{"compound": "Pt7Ni5", "space_group": "No. 25", "method": "HSE06", "D(E) averaged from about 0.4 eV below to about 0.4 eV above EF [states/eV per atom]": 0.355, "near-EF spin polarization [%]": -10.72, "largest single-site spin moment (m_max) [Bohr magnetons]": 1.326}
{"compound": "In5AlN4P2", "space_group": "P3m1", "system": "+2% uniaxial strain along [11-20]", "method": "GGA-PBEsol", "D(E) averaged from about 0.4 eV below to about 0.4 eV above EF [states/eV per atom]": 0.099, "strain energy [meV/atom]": 1.906, "uniaxial stress (+ tensile, − compressive) [GPa]": 1.873}
{"compound": "Y2Ru3RhB4C2", "space_group": "No. 21", "method": "MACE-MPA-0 (machine-learned potential)", "bulk elastic modulus [GPa]": 196}
{"compound": "neptunium trihydride", "space_group": "No. 164", "system": "(0001)-plane biaxial strain: +3.6%, cell clamped out of plane", "method": "r²SCAN", "D(E) averaged from about 0.4 eV below to about 0.4 eV above EF [states/eV per atom]": 0.546, "strain energy [meV/atom]": 17.14, "average of the two in-plane principal stresses (tension taken as positive) [GPa]": 6.590}
{"compound": "Rb2TiWN4", "space_group": "No. 82", "system": "+1% equibiaxial strain in (001)", "method": "HISS+SOC", "cell volume per atom [Å³ per atom]": 18.5}
{"compound": "germanium monophosphide", "space_group": "No. 164", "experiment": "GeP (C2/m): band gap = 0.9 eV", "method": "LDA (VWN)", "calculated energy band gap [eV]": 0.00}
{"compound": "monoclinic niobium(IV) telluride", "experiment": "a = 19.321, b = 3.634, c = 9.308 Å (295 K, powder XRD, on the paper's own axes), density = 7.6 g/cm³", "method": "r²SCAN", "unit-cell edge length a [Å]": 15.05, "b [Å]": 3.694, "unit-cell parameter c [Å]": 9.598, "calculated density [g/cm³]": 6.993, "average nearest-neighbor distance [Å]": 2.750, "β (conventional cell) [degrees]": 111.6}
{"compound": "Magnéli phase V8O15", "system": "+2.25% [010] uniaxial strain, lateral dimensions fixed", "method": "GGA-PBEsol", "D(E) averaged from about 0.4 eV below to about 0.4 eV above EF [states/eV per atom]": 0.542, "near-EF spin polarization [%]": 74.11, "largest single-site spin moment (m_max) [Bohr magnetons]": 1.128, "strain energy [meV/atom]": 5.900, "uniaxial stress (+ tensile, − compressive) [GPa]": 8.357}
{"compound": "Bi4Te2S", "space_group": "R-3m", "system": "on the lattice of Sb4Te2S", "method": "PET-OMat-S+D3(BJ) (machine-learned potential)", "remark": "doubtful: it relaxed to a cell whose proportions differ from the given one's by over 8%", "bulk elastic modulus [GPa]": 73}
{"compound": "HfMo2TiO8", "space_group": "No. 10", "method": "GGA-PBEsol", "D(E) averaged from about 0.4 eV below to about 0.4 eV above EF [states/eV per atom]": 0.447, "near-EF spin polarization [%]": 73.19, "largest single-site spin moment (m_max) [Bohr magnetons]": 1.552}
{"compound": "phenanthrene (C14H10)", "system": "at 1.5 gigapascals", "method": "non-SCC DFTB+LJ (tight binding)", "calculated energy band gap [eV]": 3.34}
{"compound": "WZrSTe3", "space_group": "No. 156", "method": "rVV10", "bulk elastic modulus [GPa]": 35}
{"compound": "Rb2LiAuH6", "space_group": "No. 139", "system": "uniaxially strained by -1% along [100]", "method": "TASK", "calculated energy band gap [eV]": 3.72}
{"compound": "Cd3ZnS3Te", "space_group": "No. 156", "system": "uniaxially strained by -2% along [11-20]", "method": "CAM-B3LYP", "calculated energy band gap [eV]": 3.03}
{"compound": "PdSe", "space_group": "P63/mmc", "method": "RPA@r2SCAN", "enthalpy of formation [eV atom⁻¹]": -0.26}
{"compound": "K3In2Br5", "space_group": "No. 139", "system": "-3.6% equibiaxial strain in (100)", "method": "GGA-PBEsol", "calculated direct band gap [eV]": 1.293}